First-principles data

ordered Ga0.5In0.5As0.5Sb0.5 (No. 160) was studied in PBE, where its energy of formation equals -0.2 eV/atom.

Within PBEsol, Cd6SeTe5 (No. 8) is found to have a lowest optical phonon at the zone centre (negative if imaginary) of 28.07 cm⁻¹.

ordered W0.5Mo0.5BiI (No. 187) was studied in PBEsol, where its density of states within about 0.2 eV of the Fermi level equals 1.013 states/eV per atom.

InGa5N6 (No. 8) (+3% strain applied along the [001] axis) was studied in r2SCAN, where its longest distance from N to its first shell of neighbours equals 2.168 Å and its mean transverse strain equals -0.579 %.

ZnSiS3 (No. 9) (uniaxially strained by +3% along [001], zero transverse strain) was studied in PBEsol, where its mean distance to the nearest neighbour equals 2.143 Å, its shortest distance from S to its first shell of neighbours equals 2.050 Å and its longest distance from S to its first shell of neighbours equals 2.444 Å.

Within PBE+D3(BJ), ordered SnS0.5Se1.5 (No. 156) ((0001) in-plane biaxial strain of -1.5%) is found to have a volume of 24 Å³/atom.

Within MEAM (force field), cobalt (Co) (No. 227) is found to have an elastic Debye temperature of 473.7 K. In the lab, Co (P63/mmc) shows a Debye temperature of 452 K (calorimetric).

Within rSCAN, MnPt (P4/mmm) (+3% biaxial strain in the (001) plane) (remark: doubtful: the run may have ended in a false, metastable or unconverged electronic or spin state) is found to have a density of states within about 0.4 eV of the Fermi level of 0.330 states/eV per atom and a largest spin moment on one atom of 3.851 μB. Experiment gives unstrained MnPt (P4/mmm) an ordered moment of 4.3 μB (for Mn, atomically ordered).

Within MACE-MPA-0 (machine-learned potential), Ta3NbC2 (Cm) is found to have an energy relative to the P2/m order of 1.768 meV/atom.

A sheet of GeS (+0.8% uniaxial strain in its plane, at right angles to a shortest lattice vector) was studied in LDA, where its mean electron mass equals 0.18 m_e.

Within RPBE, monoclinic aluminum niobate (uniaxially strained by +1% along [100], zero transverse strain) is found to have a computed smallest direct gap of 3.902 eV.

BaAg2O2 (No. 164) was studied in SevenNet-l3i5 (machine-learned potential) (remark: without LO-TO splitting), where its top optical phonon equals 282 cm-1.

fluorite cadmium fluoride (No. 225) was studied in HSE06@PBE, where its computed smallest direct gap equals 5.642 eV. Experiment gives it a smallest direct gap of 8.4 eV.

HfSn3O8 (No. 3) was studied in HSEsol, where its computed smallest direct gap equals 3.601 eV.

Within SevenNet-0 (machine-learned potential), a sheet of WSSe (-2% biaxial strain in its plane) is found to have an energy relative to the unstrained cell of 11.99 meV/atom and a mean in-plane stress, positive in tension of -3.299 N/m.

MgSn3O4 (No. 8) was studied in PBE, where its shear modulus (Hill average) equals 17.85 GPa, its Young's modulus (Hill average) equals 44.12 GPa, its Poisson's ratio (Hill average) equals 0.236, its longitudinal speed of sound in a polycrystal equals 3.191 km/s and its transverse speed of sound in a polycrystal equals 1.876 km/s.